In₂GaAl₂Sb₅ in I4̄m2 by PET-OMAD-S (machine-learned potential) → volume 31.1 Å³ per atom
Mg2Ni2Si3 in C2/m, +2% uniaxial strain along [100] by DFT-r2SCAN → volume 14.1 Å³ per atom
Sc5AsTe4 in Immm by r²SCAN+D3(BJ) → energy of formation -1.40 eV per atom
MgIn₂ZrN₄ in Pmm2 by DFT (LDA) → mean electron mass 0.11 electron masses
C12H14MnN4O14 in P-1, at 0.5 GPa by r²SCAN+rVV10 → lowest optical phonon at the zone centre (negative if imaginary) 55.72 cm⁻¹
KHCO3 in P-1 by DFT-PBEsol → volume 12.6 Å³ per atom
LaTeSe₂O in P4/nmm by MACE-MPA-0 (machine-learned potential) (remark: without LO-TO splitting) → top optical phonon 414 cm⁻¹
SiTe₂ in Pa3̄ by DFT (LDA) → density of states within about 0.4 eV of the Fermi level 0.582 states/eV per atom
C6H4BrNO2 in P-1, at 1.5 GPa by M08-HX → computed band gap 6.56 eV
W₈Pt in I4/mmm by rMS-RPBEl → density of states within about 0.2 eV of the Fermi level 0.770 states/eV per atom
Hf₂AuNiCu₂In₂ in P4̄m2 by DFT-PBEsol → density of states within about 0.2 eV of the Fermi level 0.227 states/eV per atom, shear modulus (Hill average) 50.02 GPa, Young's modulus (Hill average) 134.8 GPa, elastic constant C11 234.3 GPa, elastic constant C12 73.99 GPa, elastic constant C13 134.2 GPa
Ni₃Al₂ in P4/mbm, at 6 GPa by revTPSS → density of states within about 0.2 eV of the Fermi level 0.539 states/eV per atom
beta-InSe, at 1 GPa by rev-vdW-DF2 (remark: without LO-TO splitting) → top optical phonon 224 cm⁻¹ [experimental value: InSe (P63/mmc) at ambient pressure: highest zone-centre phonon = 227 cm⁻¹ (micro-Raman at room temperature)]
Ca₂MnI₆ in R3̄ by rev-vdW-DF2 → bulk modulus 15 GPa
Ca2Ti2SnO8 in C2/m, -1.5% uniaxial strain along [001] by DFT-HSE06 → computed band gap 4.78 eV
CaPbCl₄ in C2/m by r²SCAN-L (remark: doubtful: it includes the strain energy of another functional's geometry) → energy of formation -1.96 eV per atom
ZrTiSi in Pnma, on the lattice of ZrNiSi by vdW-DF-cx → density of states within about 0.4 eV of the Fermi level 0.842 states/eV per atom
MgCdZn₂Te₄ in P3m1 by DFT-HSE06 → energy of formation -0.69 eV per atom
LuScTe₂ in P3̄m1 by DFT-PBEsol → computed band gap 0.00 eV
BaSrBi4O12 in C2/m, -0.8% biaxial strain in the (001) plane by DFT-r2SCAN → lattice constant a 12.36 Å, lattice constant b 9.636 Å, lattice constant c 5.637 Å, density 6.915 g/cm³, mean distance to the nearest neighbour 2.166 Å, shortest distance from Bi to its first shell of neighbours 2.099 Å
Pb₅S₂SeTe₂ in I4mm, +1.6% biaxial strain in the (110) plane by HSEsol → computed smallest direct gap 0.952 eV
Ca₄P₂BrI in R3̄m by DFT-r2SCAN → elastic Debye temperature 298.4 K
Mg₂Cd₅STe₆ in Cm by DFT-r2SCAN → volume 33.1 Å³ per atom
Mg₃Al₂P₄ in C2/c, at 6 GPa by DFT-r2SCAN → onset of strong absorption (10 per μm) 3.106 eV, reflectance at 589 nm 28.63 %, refractive index at 589 nm 3.302, extinction coefficient at 589 nm 0.005, refractive index at 193 nm 1.780, extinction coefficient at 193 nm 2.937